Calculated properties

Within r2SCAN+rVV10, the NbPd$_{4}$ (100) surface (space group I4/m, no. 87) (slab thickness = 9.4 Å) is found to have a N(E) within ~0.2 eV of E$_{F}$ of 0.631 states/eV per atom.

Within PBEsol, Co$_{25}$Pb$_{2}$ (space group R-3m, no. 166) (large pair separation) is found to have a N(E) within ~0.4 eV of E$_{F}$ of 1.100 states/eV per atom, a spin polarization ratio near the Fermi energy of -60.05 % and a maximum spin magnetic moment on a single atom of 1.667 Bohr magnetons.

Within PBEsol, the Fe$_{13}$Si$_{2}$ (100) surface (space group C2/m, no. 12) (slab thickness = 11.3 Å) is found to have a mean nearest-neighbour distance of 2.360 Å, a slab thickness between the outermost nuclei of 10.62 Å and a min. internuclear distance of 2.268 Å.

Within PBEsol, arsenic at the tin position (AsSn) in Sr$_{2}$SnO$_{4}$ (space group P4$_{2}$/ncm, no. 138) (sublattice concentration 1/4) is found to have a calculated largest gap near E$_{F}$ of 1.728 eV and a calculated energy separation between the highest filled and lowest empty states of 0.000 eV. Experimentally, undoped Sr2SnO4 (Cmce) has an optical gap of 4.6 eV (roughly, at an unstated temperature, by optical absorption).

W$_{4}$AlSe$_{8}$ (space group F-43m, no. 216) was studied in PET-MAD-S 1.6 (machine-learned potential), where its lowest Γ-point phonon frequency excluding acoustic modes (imaginary reported as negative) equals 80.28 cm^-1.

Sr$_{2}$La$_{4}$Sn$_{3}$O$_{2}$ (space group I4/mmm, no. 139) was studied in MACE-MPA-0 (machine-learned potential), where its heat of formation equals -1.56 eV atom⁻¹.

Within r²SCAN, iron at the vanadium position ($\mathrm{Fe_{V}}$) in V$_{3}$Te (space group Pm-3n, no. 223) (sublattice concentration 1/24) is found to have a unit cell dimension a of 4.882 Å, a mean distance between the dopant and its 14 nearest neighbours of 2.843 Å and a relative variation of the volume per atom of -0.056 %.

Within PBEsol+SOC, a sheet of VPtSe3Te (remark: doubtful) is found to have a work function φ of 4.95 eV.

Within r2SCAN+SOC, gallium at the germanium position (GaGe) in TiGeO$_{4}$ (space group Cmmm, no. 65) (sublattice concentration 1/4) is found to have a substitutional energy of 1.22 eV.

A neutral interstitial carbon atom ($\mathrm{C_{i}}$) in Mg$_{14}$NiSn (space group P-6m2, no. 187) (relative to the pure elements, supercell of 32 atoms) was studied in PBEsol (remark: doubtful: the cells may differ in a second way, such as a distortion that only some of them made, so their differences needn't come from the stated change), where its defect formation enthalpy ΔH$_{f}$ equals 0.96 eV.

Within r²SCAN, the Ta$_{2}$VO$_{6}$ (010) surface (space group C2/m, no. 12) (slab thickness = 3.7 Å) is found to have a maximum spin magnetic moment on a single atom of 2.217 Bohr magnetons.

The (0001) surface of Co (space group P6/mmm) (3.2 Å film) was studied in LDA (remark: doubtful: it includes the strain energy of another functional's geometry), where its surface energy per unit area equals 2.95 J/m^2. In the lab, Co (phase not stated) shows a mean surface energy of 2.282 J/m² (high temperature, printed temperature unit doubtful).